Computed values

crystal	space group	lab value	functional	spin contribution to the Ni magnetic moment [μB]
NiNb2O6	Pbcn	-	vdW-DF2	1.56
rhombohedral Ni3S2	-	-	PBE+U	1.03
Ba3NiTa2O9	P-3m1	-	r²SCAN0	1.78
NiTa2O6	P4_2/mnm	ordered moment = 1.6 μB (for Ni, 1.5 K, neutron powder diffraction)	revTPSS	1.59
Ni2P	P-62m	-	rev-vdW-DF2	0.00
C16 Zr2Ni	I4/mcm	-	DFT (PBE)	0.00
NiSO4·H2O	C2/c	-	r²SCAN+D4	1.69
Yb2Ni12P7	P-6	-	BLYP	0.00